potassium fluoroselenite (KSeO2F) (space group P2_1/m) was studied in HSE06, where its lowest zone-centre optic mode frequency (negative when imaginary) equals 43.81 cm-1. the nickel indium selenide Ni3In2Se2 (space group R-3m) (biaxial ε_∥ = -2.25%, (11-20) plane) was studied in r²SCAN, where its calculated bandgap equals 0.00 eV. Within r²SCAN, the vanadium palladium gold sulfide V2PdAuS4 (space group P-3m1) (remark: doubtful) is found to have a room-temperature resistivity of 106.4 μΩ-cm. BeZn4Se2Te3 (space group Cm) (P = 3 GPa) was studied in PBEsol+U, where its volume equals 23.0 Å³/atom. Within r²SCAN, ZnIn4Sb4S (space group R3m) is found to have a volume of 32.4 Å³/atom. Within MACE-MPA-0 (machine-learned potential), MgZnCdSnSe4 (space group I-4) (remark: without LO-TO splitting) is found to have a highest-frequency Γ mode without LO–TO splitting of 232 cm-1. the tungsten rhodium oxide WRhO4 (space group Cmmm) was studied in PBEsol, where its near-Fermi-level density of states (DOS, window half-width ≈ 0.4 eV) equals 0.270 states/eV per atom, its shear modulus (VRH average) equals 101.5 GPa, its VRH Young's modulus equals 269.8 GPa, its highest zone-center phonon frequency of the computed cell equals 756.5 cm-1, its Hill-averaged Poisson ratio equals 0.329 and its longitudinal wave velocity of the polycrystalline aggregate equals 6.647 km s⁻¹. ordered W0.25Mo0.75S1.5Te0.5 (space group P3m1) was studied in MS0, where its calculated bandgap equals 0.50 eV. Within PBEsol, HfPdAgAl (space group F-43m) is found to have a K_0 of 153 GPa. Within r²SCAN+SOC, ordered Ti0.5Zr0.5MoSi (space group I4mm) is found to have a near-Fermi-level density of states (DOS, window half-width ≈ 0.2 eV) of 0.535 states/eV per atom. BaSr2La3N3O3 (space group Cm) was studied in r²SCAN, where its formation energy from the elements equals -2.18 eV atom⁻¹. Within r²SCAN, the tantalum titanium molybdenum phosphide Ta2TiMoP4 (space group P3m1) is found to have a volume of 15.3 Å³/atom. Measurements on CdTe (F-43m) at ambient pressure find a volume of 34.01 Å³/atom (diffraction). cadmium telluride (CdTe) (P = 3 GPa) was studied in LDA, where its volume equals 30.8 Å³/atom. ordered Zn0.5Cd0.5Se0.25Te0.75 (space group C2) (constrained to the Zn2Cd2STe3 lattice) was studied in HSE06, where its calculated E_g (direct) equals 1.815 eV. NaGaSiO4 (space group I-4) was studied in MACE-MPA-0 (machine-learned potential), where its formation energy from the elements equals -2.45 eV atom⁻¹. the potassium magnesium antimonide KMg4Sb3 (space group P4/mmm) (P = 2 GPa) was studied in MACE-MPA-0 (machine-learned potential) (remark: without LO-TO splitting), where its highest-frequency Γ mode without LO–TO splitting equals 259 cm-1. rock-salt GaTe (space group Fm-3m) (+2.25% biaxial strain in the (001) plane, other dimensions held) was studied in HSE06, where its lowest zone-centre optic mode frequency (negative when imaginary) equals 28.30 cm-1. Experimentally, MnS2 (Pa-3) has a volume of 18.76 Å³/atom (diffraction). manganese disulfide (MnS2) (space group R-3m) was studied in rVV10, where its volume equals 18.7 Å³/atom. Zn2Sn intermetallic (space group Fm-3m) was studied in r²SCAN, where its near-Fermi-level density of states (DOS, window half-width ≈ 0.2 eV) equals 0.240 states/eV per atom and its Fermi-surface average of v_F equals 11.77 10⁵ m/s. When NaNbO2 (P63/mmc) is measured, the volume is 11.01 Å³/atom (diffraction). the sodium niobium oxide NaNbO2 (space group R3m) was studied in vdW-DF3-opt2, where its volume equals 11.1 Å³/atom. Within PBEsol, Sr4BiTe2Br (space group I4/mmm) is found to have an elastic stiffness constant C13 of 9.74 GPa, an elastic stiffness constant C33 of 63.97 GPa, an elastic stiffness constant C44 of 12.90 GPa, a Hill-averaged Poisson ratio of 0.246, a longitudinal wave velocity of the polycrystalline aggregate of 3.318 km s⁻¹ and a polycrystalline shear wave velocity of 1.926 km s⁻¹. MgGa4 intermetallic (space group I4/m) was studied in r²SCAN+D4, where its volume equals 17.6 Å³/atom. Within EAM (force field), CuPt3Al8 intermetallic (space group Pm-3m) is found to have a volume of 16.7 Å³/atom. the lead magnesium sulfide Pb3MgS4 (space group R-3m) was studied in PET-MAD-S 1.6 (machine-learned potential) (remark: without LO-TO splitting), where its highest-frequency Γ mode without LO–TO splitting equals 302 cm-1. Within SevenNet-0 (machine-learned potential), the titanium vanadium nitride TiVN2 (space group C2/m) is found to have a volume of 9.2 Å³/atom. Cs4AgAuPAs (space group Cm) was studied in r²SCAN, where its volume equals 35.9 Å³/atom. MgRuGa intermetallic (space group Pmmm) (biaxial ε_∥ = +1.6%, (100) plane) was studied in PBEsol, where its near-Fermi-level density of states (DOS, window half-width ≈ 0.2 eV) equals 0.670 states/eV per atom, its Fermi-surface average of v_F equals 4.194 10⁵ m/s, its strain-induced change in total energy equals 4.207 meV/atom and its average in-plane stress (tensile positive) equals 1.993 GPa. the vanadium indium bismuth fluoride VInBiF6 (space group P3) was studied in PBEsol, where its K_0 equals 16 GPa. the palladium copper bismuth oxide PdCuBiO (space group P4/nmm) was studied in MACE-MPA-0 (machine-learned potential), where its shear modulus (VRH average) equals 18.29 GPa, its VRH Young's modulus equals 49.70 GPa, its elastic stiffness constant C11 equals 115.6 GPa, its elastic stiffness constant C12 equals 66.96 GPa, its elastic stiffness constant C13 equals 37.91 GPa and its elastic stiffness constant C33 equals 59.75 GPa. Within PET-OMAD-S (machine-learned potential), Ba3Cd3SbAs2H3 (space group R3) (remark: without LO-TO splitting) is found to have a highest-frequency Γ mode without LO–TO splitting of 1043 cm-1. Within PET-MAD-S 1.6+D3(BJ) (machine-learned potential), the cesium rubidium gallium fluoride CsRb2GaF6 (space group P-1) is found to have a highest zone-center phonon frequency of the computed cell of 518.5 cm-1 and a ΔE_mix vs. P-1 Rb3GaF6 and P-1 Cs3GaF6 of 24.79 meV/atom. Mg3Ta2NbPt6 intermetallic (space group Cmmm) was studied in HSE06, where its near-Fermi-level density of states (DOS, window half-width ≈ 0.4 eV) equals 0.296 states/eV per atom, its highest zone-center phonon frequency of the computed cell equals 324.6 cm-1 and its ΔE_mix vs. P4/mmm MgTaPt2 and P4/mmm MgNbPt2 equals -2.807 meV/atom.